When Ba2Zn4InSi3 (P-4m2, No. 115) is calculated with r²SCAN, the V/N is 21.6 A^3/atom.
When CsRbZnSn (P21/m, No. 11) is calculated with r²SCAN, the V/N is 41.6 A^3/atom.
We ran r2SCAN+rVV10 on C11H12O5S (P-1, No. 2) and found that its V/N is 9.2 A^3/atom.
When Ti2CO (I41/amd, No. 141) is calculated with r²SCAN, the V/N is 10.0 A^3/atom.
When MnV3Sb2(PO4)6 (P1) is calculated with r2SCAN+U, the V/N is 13.2 A^3/atom.
We ran r²SCAN on BaAuZnSn2 (I-4m2) and found that its V/N is 26.3 A^3/atom.
We ran r²SCAN on Sc3CoIn3Sn2 (P-62m, No. 189) and found that its V/N is 21.5 A^3/atom.
When Ta2V3Si4 (P21/c) is calculated with r²SCAN, the V/N is 13.8 A^3/atom.
We ran r²SCAN on CoIr4 (R-3m, No. 166) and found that its V/N is 13.7 A^3/atom.
When CuZnIn2 (Amm2, No. 38) is calculated with r²SCAN, the V/N is 18.9 A^3/atom.
When Cs2RbPb2Cl7 (I4/mmm) is calculated with r2SCAN+rVV10, the V/N is 36.6 A^3/atom.
When UHBr2 (P63/mmc, No. 194) is calculated with r2SCAN+rVV10, the V/N is 23.9 A^3/atom.
When BaPtZn2 (R3m, No. 160) is calculated with r²SCAN, the V/N is 24.2 A^3/atom.
We ran r2SCAN+rVV10 on C5H10CuO6 (P21, No. 4) and found that its V/N is 8.2 A^3/atom. Experiment gives it a volume of 8.63 Å³/atom (294 K, diffraction).
When YAu8Al4 (I4/mmm) is calculated with r²SCAN, the V/N is 17.6 A^3/atom.
We ran r²SCAN on Cu4CrS4 (I-42m, No. 121) and found that its V/N is 16.8 A^3/atom.